Simulation summary

Crystal	Space group	Method	Volume [Å³/atom]	measured
YNbO4	P-4m2	TPSS	11.7	YNbO4 (C2/c): volume = 12.36 Å³/atom (diffraction)